C3H3NOS2 (P21/c): calculated and measured properties

Volume. Calculations give 12.8 Å³/atom with r²SCAN+rVV10. Experiment gives 13.11 Å³/atom (173 K, diffraction).